[PBEsol] MnZn (space group Pm-3m), (110) surface, 10.4 Å film: total magnetic moment per atom = 1.56 μ_B/atom
[PBE] (001)-oriented CoMn₂O₃ surface (space group Immm, orthorhombic), 8.9 Å film: total magnetic moment per atom = 1.97 μ_B/atom
[PBEsol] BiMn (space group P6₃/mmc, hexagonal): total magnetic moment per atom = 1.67 μ_B/atom [experimental value: net moment 2.05 μB/atom (at 5 K, by magnetometry, on a single crystal)]
[PBE] (110)-oriented CoFe₂Mn surface (space group P4mm, tetragonal), 8.0 Å film: total magnetic moment per atom = 2.19 μ_B/atom
[r2SCAN] (112̄0)-oriented Al₃Co₃Ti₂ surface (space group R3m, rhombohedral), 6.9 Å film (remark: doubtful): total magnetic moment per atom = 0.64 μ_B/atom
[PBE] CuRh (space group P6̄m2, hexagonal): total magnetic moment per atom = 0.20 μ_B/atom
[PBEsol] (110)-oriented NiFe₂Ru surface (space group P4/mmm, tetragonal), 4.2 Å film (remark: doubtful: the cells may differ in a second way, such as a distortion that only some of them made, so their differences needn't come from the stated change): total magnetic moment per atom = 1.41 μ_B/atom
[PBE+D3(BJ)] V₂O₂ClBr (space group Pmm2, orthorhombic), isolated sheet, 1 layer: total magnetic moment per atom = 0.67 μ_B/atom